wolframite-type ScNbO4 (space group P2/c), Gd substituting for Sc, 1 in 4; PBEsol; lattice constant a 4.894 Å; lattice constant b 5.652 Å; lattice constant c 5.127 Å; mean distance from the doped site to its 6 nearest neighbours 2.270 Å; change in volume per atom 2.589 %
Co$_3$Si, (100) slab, about 8 Å thick, with Fe for the outermost Co; PBEsol; mean distance to the nearest neighbour 2.352 Å; height between the outermost atoms 6.401 Å; distance from a replaced site to the nearest atom of the rest of the film 2.378 Å
trigonal Ga$_3$NiSc$_3$Si$_2$ (space group P31m), Ga$_{\mathrm{Si}}^{×}$ defect, 27-atom cell, from the pure elements; r2SCAN; formation energy -0.05 eV
PtSn2Nb2S10 (space group Cm), sheet, 1 layer; r²SCAN+D3(BJ); electron affinity 5.74 eV
tetragonal SiTa$_2$ (space group I4/mcm), Be$_{\mathrm{Si}}$ defect, 1 in 8; HSE06; substitution energy 0.64 eV
TiPt4, (001) film, about 14 Å thick (on the ordered crystal's own axes), with Ni for the outermost Pt; r2SCAN; work function 4.23 eV
trigonal F$_6$NaRhSr (space group P312); r2SCAN; computed widest gap near the Fermi level 2.731 eV; computed gap between filled and empty levels 2.731 eV
Rh2PdSn (space group I4/mmm), (100) surface, 8.1 Å film; r2SCAN; work function 4.75 eV
rhombohedral AlB$_2$LaO$_6$ (space group R$\bar{3}$), Ti$_{\mathrm{La}}$ defect, 1 in 4; HSE06; computed gap between filled and empty levels 3.286 eV; net spin moment of the cell 1 μB; largest spin moment on one atom 0.922 μB
monoclinic Al$_4$Ga$_2$N$_3$P$_3$ (space group Cm), Si$_{\mathrm{Ga}}$ defect (4-fold site), 1 in 4; vdW-DF2 (remark: doubtful: it includes the strain energy of another functional's geometry); substitution energy 0.57 eV
monoclinic Pt$_2$S$_2$SeTe (space group Cm); r²SCAN+D3(BJ); density of states within about 0.4 eV of the Fermi level 0.186 states/eV per atom
monoclinic PtS$_3$Se$_7$Sn$_4$ (space group Cm), isolated sheet, 2 layers; SCAN+rVV10; computed smallest direct gap 1.046 eV
cubic BCo$_6$Hf$_2$ (space group Fm$\bar{3}$m), (111)-oriented surface, 12.9 Å film; r2SCAN; mean distance to the nearest neighbour 2.101 Å; distance between the film's outermost nuclei 10.94 Å; shortest distance between two atoms 1.942 Å
monoclinic Sb$_2$SeTe$_2$ (space group P2$_1$/m), isolated sheet, 1 layer; HSE06+D3; computed band gap 1.18 eV; vs lab value: bulk Sb2SeTe2 (alloy, R-3m): band gap = 0.38 eV (4.2 K, infrared transmission)
hexagonal Ir$_3$Ru (space group P6$_3$/mmc); MACE-MPA-0 (machine-learned potential); volume 14.2 Å³ per atom
delta-Al$_3$Ni$_2$, Li$_{\mathrm{Ni}}$ defect, 1 in 12; SevenNet-l3i5 (machine-learned potential); substitution energy 1.48 eV
tetragonal F$_6$NaPdTl$_2$ (space group I4/mmm), Ge$_{\mathrm{Tl}}$ defect, 1 in 6; r²SCAN+SOC (remark: doubtful: the average over energy may be far from the value at the Fermi level itself, and can even change the other way); density of states within about 0.4 eV of the Fermi level 0.217 states/eV per atom
tetragonal Ca$_2$LiNSe (space group P4/mmm), C$_{\mathrm{N}}$ defect, 1 in 8; r2SCAN; net spin moment of the cell 1 μB; largest spin moment on one atom 0.525 μB
triclinic Al$_5$As$_3$Ga$_2$P$_4$ (space group P1), v$_{\mathrm{Al}}^{×}$ defect (site 5 of 5), 28-atom cell; DD-RSH-CAM (remark: doubtful); net spin moment of the cell 0.500 μB; largest spin moment on one atom 0.236 μB
Ge6SnSe8, neutral Ge vacancy in a sheet, 30-atom cell; r2SCAN; electron affinity 4.79 eV
orthorhombic Ba$_2$CaZn$_{11}$ (space group Immm); PBEsol; mean distance from Ba to its 17 nearest neighbours 3.578 Å
tetragonal AgSnY$_2$ (space group P4/mmm), Au$_{\mathrm{Ag}}$ defect, 1 in 8; optB88-vdW (remark: doubtful: it includes the strain energy of another functional's geometry); substitution energy -0.79 eV
Sc4TiAl3 (space group P4/mmm), Hf substituting for Sc, 1 in 16; HSE06; density of states within about 0.4 eV of the Fermi level 0.347 states/eV per atom; spin polarisation near the Fermi level -8.08 %; net spin moment of the cell 14.29 μB; largest spin moment on one atom 2.017 μB
rhombohedral Ba$_2$BiCaO$_6$ (space group R$\bar{3}$), (11$\bar{2}$0)-oriented surface, 6.1 Å film; HSE06; computed band gap 0.00 eV